{"compound": "Co", "space_group": "Fm-3m", "measured": "volume = 11.17 Å³/atom (diffraction)", "method": "PET-OMat-S (machine-learned potential)", "volume per atom [Å³ per atom]": 10.9}
{"compound": "ZrTeSe4", "space_group": "C2/m, No. 12", "system": "neutral Zr vacancy, 36 atoms per supercell, pure elements as reference", "method": "LDA", "remark": "doubtful: it includes the strain energy of another functional's geometry", "E_form [eV]": 6.37}
{"compound": "K2HgGeSe4(100) surface", "space_group": "I-42m, No. 121", "system": "7.9 Å thin film", "method": "GW (G0W0@PBEsol)", "calculated VBM–CBM gap [eV]": 3.81}
{"compound": "ordered SnS0.25Se1.75", "space_group": "Cm, No. 8", "system": "2D form, 2L", "method": "r2SCAN+D3(BJ)", "directionally averaged hole effective mass (harmonic mean) [mₑ]": 0.350}
{"compound": "AlB2As3", "space_group": "I-4m2", "system": "Pb substituting for Al, 1 in 9", "method": "HSE06", "calculated maximum bandgap in the neighbourhood of the Fermi energy [eV]": 0.714, "calculated HOMO-LUMO energy gap ΔE_HL [eV]": 0.000}
{"compound": "Ti4BiN2S(11-20) surface", "space_group": "P-6m2, No. 187", "system": "4.8 Å thin film", "method": "r²SCAN", "surface energy [J/m²]": 1.42}
{"compound": "BaPdZn2", "space_group": "R3m, No. 160", "method": "r²SCAN", "a-axis lattice constant [Å]": 4.457, "lattice parameter c [Å]": 16.95}
{"compound": "VNi3", "space_group": "P63/mmc", "system": "(0001) surface, 8.2 Å film", "method": "r2SCAN+rVV10", "vacuum work function [eV]": 5.14}
{"compound": "potassium silver trifluoride", "space_group": "Pnma, No. 62", "measured": "volume = 16.09 Å³/atom (293 K, diffraction)", "method": "r²SCAN", "volume per atom [Å³ per atom]": 15.8}
{"compound": "La5Si2Te", "space_group": "Fmmm, No. 69", "system": "neutral antisite Si on the Te sublattice, 32 atoms per supercell, pure elements as reference", "method": "PBEsol+D3(BJ)", "remark": "doubtful: it includes the strain energy of another functional's geometry", "E_form [eV]": 1.57}
{"compound": "Au5Ag", "space_group": "Amm2, No. 38", "system": "neutral interstitial H, periodic cell with 36 atoms", "method": "HSE06", "DOS within ~0.4 eV of E_F [states/eV per atom]": 0.240}
{"compound": "Hf3Cu", "space_group": "P4/mmm, No. 123", "method": "MS-PBEl", "DOS within ~0.2 eV of E_F [states/eV per atom]": 0.834, "mean Fermi speed [10⁵ m/s]": 2.709}